| compound | space group | system | method | remark | result | observed |
|---|---|---|---|---|---|---|
| orthorhombic zinc silicon nitride | - | +1% biaxial strain in the (001) plane | PBE0@PBE | - | calculated minimum direct band gap 5.806 eV | - |
| TiAl | P-6m2 | -1% biaxial strain in the (0001) plane | GGA-PBE | - | density of states N(E) averaged over approximately EF ± 0.2 eV 1.197 states/eV per atom; average vF 3.006 10⁵ m/s; E_strain 1.818 meV/atom; average in-plane stress (σxx + σyy)/2 (tensile > 0) -2.019 GPa | - |
| CdHg5Te6 | Pm | - | PET-OMat-S (machine-learned potential) | without LO-TO splitting | highest Γ-point phonon frequency 135 1/cm | - |
| cubic SrTiO3 | Pm-3m | -1% biaxial strain in the (111) plane | HSE06 | - | calculated minimum direct band gap 3.526 eV | unstrained SrTiO3 (perovskite, Pm-3m): smallest direct gap = 3.75 eV (ellipsometry) |
| SnPtS4 | - | 2D slab, +3% uniaxial strain along a shortest lattice vector | BLYP | doubtful | hole eff. mass (directional harmonic avg.) 1.310 mₑ | - |
| LiMgIn2 | F-43m | - | GGA-PBEsol | - | a-axis lattice constant 7.052 angstrom; calculated density 4.941 g cm⁻³; mean distance to the closest neighbouring atom 3.054 angstrom | - |
| V2TaCrC4 | C2/m | on the lattice of V2TaMoC4 | revPBE | - | net magnetization 0.16 Bohr magnetons per atom | - |
| WCrO6 | Amm2 | - | rev-vdW-DF2 | - | hole eff. mass (directional harmonic avg.) 1.554 mₑ | - |
| GaSbCl | P-3m1 | - | r2SCAN+rVV10 | - | density of states N(E) averaged over approximately EF ± 0.2 eV 0.323 states/eV per atom | - |
| Mg2PbP2 | P-4m2 | - | GGA-PBE | - | density of states N(E) averaged over approximately EF ± 0.2 eV 0.424 states/eV per atom; elastic constant C11 83.48 GPa; elastic constant C12 41.43 GPa; elastic constant C13 33.92 GPa; elastic constant C33 114.6 GPa; elastic constant C44 -2.19 GPa | - |
| NaLaZr2O6 | Fm-3m | - | PBE0@PBE | - | calculated energy band gap 5.46 eV | - |
| alumotantite (aluminum tantalate) | - | -1% uniaxial strain along [010] | GGA-PBEsol | - | a-axis lattice constant 4.490 angstrom; b-axis lattice constant 11.19 angstrom; unit-cell parameter c 4.778 angstrom; calculated density 7.526 g cm⁻³; mean distance to the closest neighbouring atom 1.890 angstrom; distance from tantalum to the closest atom in its first coordination shell 1.917 angstrom | AlTaO4 (Pbcn): a = 4.473, b = 11.308, c = 4.775 Å (diffraction, on the paper's own axes); unstrained AlTaO4 (alumotantite, Pbcn): density = 7.47 g/cm³ |
| RuCoSi4 | R-3m | - | GGA-PBE | - | volume per atom 14.1 Å^3/atom | - |
| ordered In0.5Al0.5Sb | P-4m2 | - | LDA | without LO-TO splitting | highest Γ-point phonon frequency 316 1/cm | - |
| B1 lithium chloride | - | -1.6% uniaxial strain along [001] | GW (G0W0 from PBE) | - | calculated minimum direct band gap 9.100 eV | unstrained LiCl (rock salt, Fm-3m): band gap = 9.4 eV (mostly low-temperature values) |
| ordered In0.5Al1.5O3 | R3 | on the lattice of GaAl3O6 | LDA | - | calculated minimum direct band gap 4.135 eV | - |
| Fe2NiF6 | P42/mnm | - | PBE+U | - | volume per atom 12.3 Å^3/atom | - |
| TiHfCN | R3m | +1% uniaxial strain along [11-20] | PET-MAD-S 1.6 (machine-learned potential) | - | volume per atom 11.0 Å^3/atom | - |
| manganese | Fm-3m | - | MEAM (force field) | - | volume per atom 12.5 Å^3/atom | Mn (I-43m): volume = 12.21 Å³/atom (298 K, diffraction) |
| MnPbSTe | R3m | - | MACE-MPA-0 (machine-learned potential) | not the ground state; doubtful: it relaxed to a cell whose proportions differ from the given one's by over 8%; without LO-TO splitting | highest Γ-point phonon frequency 280 1/cm | - |
| Bi3Sb | Cm | - | r2SCAN+D4 | doubtful | density of states N(E) averaged over approximately EF ± 0.2 eV 0.062 states/eV per atom | - |
| YScNb2O8 | P2 | +0.75% biaxial strain in the (001) plane | MACE-MPA-0 (machine-learned potential) | - | volume per atom 12.8 Å^3/atom | - |
| Zr4Co7Ge6 | Im-3m | - | PW91 | - | density of states N(E) averaged over approximately EF ± 0.4 eV 0.501 states/eV per atom | - |
| SnSi2O6 | C222 | at 2.5 GPa | r²SCAN | - | volume per atom 15.7 Å^3/atom | - |